DFT results

GGA-PBEsol gives CaMgGe (P-62m) a volume per atom of 22.6 A^3/atom.
GGA-PBEsol predicts that C₄H₁₂I₄N₂ (#2) (under an applied pressure of 1.5 GPa) has a volume per atom of 12.9 A^3/atom. Measurements on C4H12I4N2 (P-1) at ambient pressure find a volume of 14.74 Å³/atom (295 K, diffraction).
GGA-PBEsol predicts that Sm₂ZnSi (#123) has a volume per atom of 22.8 A^3/atom.
r²SCAN predicts that CsCl-type CoSi (#221) ((001) biaxial strain, ε = -4.5%) has a volume per atom of 10.3 A^3/atom.